First-principles data

BLYP predicts that the (11-20) face of Ag3Au (#166) (thickness t = 5.7 Å) (remark: doubtful: it includes the strain energy of another functional's geometry) has a γ_surf of 0.7 J m-2. PBEsol predicts that the (100) face of hafnium titanate (#12) (thickness t = 5.0 Å) has a γ_surf of 1.1 J m-2. LDA gives Ag replacing Pb (site 1 of 2) in CdPb2I6 (#156) (1/8 substitution) a total spin magnetic moment of the cell of 0.997 μB and a largest atomic spin magnetic moment of 0.192 μB. r2SCAN+rVV10 gives a freestanding sheet of CdCl2-type cobalt dichloride (#166) (thickness of 3 layers) an energy of cleavage of 0.2 J m-2. r2SCAN predicts that Ru replacing In (site 4 of 6) in In3P2As (#8) (Ru doping level: 8.33%) has a lattice parameter a of 15.50 Å, a unit-cell edge length b of 4.211 Å, a length of lattice vector c of 9.928 Å, a mean distance between the dopant and its 4 nearest neighbours of 2.311 Å and a relative change in mean atomic volume of -2.497 %. PBEsol predicts that Al3Ti4Si5 (#8) has an incompressibility of 129 GPa. PBE predicts that the (11-20) face of Ge4Si3C (#156) (thickness t = 7.6 Å) has an E_vac − E_CBM of 4.4 eV. PBE gives the (0001) face of ilmenite nickel titanium oxide (#148) (thickness t = 18.4 Å) a largest atomic spin magnetic moment of 1.524 μB. PET-OMat-S (machine-learned potential) gives the (110) surface of AlSb (Cmcm) (4.2 Å film) a γ_surf of 0.2 J m-2. PBE+D3(BJ) gives a freestanding sheet of AsSbSTe2 (#160) (thickness of 3 layers) a calculated lowest direct band-gap energy E_dir of 0.561 eV. PET-OMat-S (machine-learned potential) gives the (100) face of cristobalite-type boron arsenate (thickness t = 9.0 Å) a γ_surf of 1.3 J m-2. LDA predicts that the (010) face of ZnBe3O4 (#38) (thickness t = 6.8 Å) (remark: doubtful: it includes the strain energy of another functional's geometry) has a γ_surf of 3.4 J m-2. HSE06@PBE gives the (11-20) surface of InY2AlN4 (P3m1) (5.4 Å film) an E_vac − E_CBM of 2.7 eV. MACE-MPA-0+D3(BJ) (machine-learned potential) predicts that a freestanding sheet of SnSSe (#156) (thickness of 3 layers) has an energy of cleavage of 0.4 J m-2. LAK predicts that a freestanding sheet of Ge2SSe (remark: doubtful) has an E_vac − E_CBM of 2.9 eV. r2SCAN gives a neutral Zn-site vacancy in ZnCaMgO3 (#156) (24-atom supercell, referenced to the pure elements) (remark: doubtful: it includes the strain energy of another functional's geometry) a formation energy E_f of 5.9 eV. LDA predicts that Al2Ga3N5 (#119) has a calculated widest band gap in the vicinity of the Fermi level of 2.769 eV and a calculated energy of the lowest unoccupied state relative to the highest occupied state of 2.769 eV. Measurements on Al0.4Ga0.6N (alloy, wurtzite, P63mc) find a band gap of 4.22 eV (film, 295 K, optical transmission). PBE predicts that the (110) surface of PbGe (F-43m) (9.1 Å film) has a vacuum work function of 4.3 eV. PBE gives the (100) surface of MoSiO4 (Cmmm) (12.7 Å film) (remark: doubtful) a vacuum work function of 6.0 eV. PET-OMat-S (machine-learned potential) predicts that a neutral Os vacancy in osmium (#194) (referenced to the elemental phases, 36 atoms per supercell, biaxial ε∥ = +1.5% in (0001)) has a formation energy E_f of 3.1 eV. LDA predicts that the (10-10) face of titanium (#191) (thickness t = 12.9 Å) has a vacuum work function of 3.9 eV. Measurements on Ti (P63/mmc) find a work function of 4.1 eV (approximate value, photoelectric threshold). PBEsol predicts that a (110) film of PdSn4 (about 8 Å thick) has a vacuum work function of 4.3 eV. PBE predicts that Ga3PAs2 (#8) has a lattice parameter a of 6.934 Å, a unit-cell edge length b of 12.01 Å and a length of lattice vector c of 6.936 Å. LDA predicts that RhAsI (#156) has a calculated band gap of 0.0 eV. r2SCAN predicts that hexagonal barium vanadium trisulfide (#194) has a calculated band gap of 0.0 eV. PBE+D3(BJ) gives MgCdCl4 (C2/m) an average interlayer distance d of 5.834 Å. r2SCAN predicts that NbTaCr2O8 (#21) has a net spin moment of 0.5 μ_B/atom. PET-MAD-S 1.6 (machine-learned potential) predicts that zinc gallium telluride (#5) has a V/N of 31 Å³ per atom. LDA gives WTeSe (#12) a calculated lowest direct band-gap energy E_dir of 1.018 eV. PET-OMat-S (machine-learned potential) predicts that Al4GaSc3N8 (#166) has a Debye temperature from elastic constants of 874.1 K. r2SCAN predicts that a freestanding sheet of Ge2Bi2InGaSe8 (remark: doubtful) has a valence band maximum below the vacuum level of 5.6 eV. r2SCAN+rVV10 gives Ge replacing B in a sheet of boron nitride (1/16 substitution) (remark: doubtful) a valence band maximum below the vacuum level of 5.3 eV.